Calculated properties

Calculations on TaTiC<sub>2</sub> (P4/mmm) (uniaxial strain ε = +2.4% along [100]) with GGA-PBEsol yield a length of lattice vector c of 4.345 Å, a ρ<sub>calc</sub> of 9.880 g/cm³, a nearest-neighbor distance averaged over all atoms of 2.173 Å, a d<sub>min</sub>(Ti–first shell) of 2.173 Å, a largest Ti–ligand distance in the first coordination shell of 2.212 Å and a mean ε<sub>trans</sub> of -0.517 %.
Calculations on HfWV<sub>2</sub>O<sub>8</sub> (Cmmm) (ferromagnetic order) with GGA-PBE yield an a of 6.624 Å, a unit-cell edge length b of 6.696 Å, a length of lattice vector c of 6.086 Å, a ρ<sub>calc</sub> of 7.287 g/cm³ and a nearest-neighbor distance averaged over all atoms of 1.975 Å.
Calculations on C15 Au<sub>2</sub>Bi (1 GPa) with rVV10 yield a volume per atom of 22.3 Å^3/atom. In experiments on Au2Bi (Fd-3m) at ambient pressure, the volume is 20.87 Å³/atom (diffraction).
Calculations on TiNb<sub>3</sub>O<sub>8</sub> (Immm) with r2SCAN+rVV10 yield an average DOS within approximately ±0.4 eV of the Fermi level of 0.351 states/eV per atom.
With LDA, we obtain for ordered GeS<sub>0.125</sub>Se<sub>0.875</sub> (Cm) (biaxially strained by +2.4% in the (001) plane, cell otherwise fixed) (remark: doubtful) a directional harmonic mean hole mass ⟨1/m<sub>h</sub>*⟩⁻¹ of 0.430 mₑ.
Calculations on CoNi<sub>2</sub>Cu (R3m) (uniaxial strain ε = +2.4% along [11-20]) with r2SCAN+rVV10 yield a magnetic moment of 0.79 Bohr magnetons per atom.
Calculations on Pd (Fm-3m) with GFN1-xTB (tight binding) yield a K<sub>0</sub> of 149 GPa. When it is measured, the bulk modulus is 193.1 GPa (fcc, 298 K, derived from single-crystal elastic constants).
With PET-OMat-S (machine-learned potential), we obtain for CuNiAl (Pmmm) a lowest optical phonon frequency at Γ (imaginary shown as negative) of 88.08 cm-1.
Calculations on PtSTe (P-6m2) with GGA-PBE (remark: doubtful: it includes the strain energy of another functional's geometry) yield an enthalpy of formation of 0.11 eV/atom.
With r²SCAN, we obtain for Y<sub>2</sub>AsTe<sub>2</sub>S (P-3m1) a volume per atom of 25.6 Å^3/atom.
With SevenNet-0 (machine-learned potential), we obtain for Os2P2NCl (Pc) a volume per atom of 13.9 Å^3/atom.
Calculations on a 2D sheet of FeTe with HSEsol yield a largest local magnetic moment (spin contribution) of 2.911 μ_B.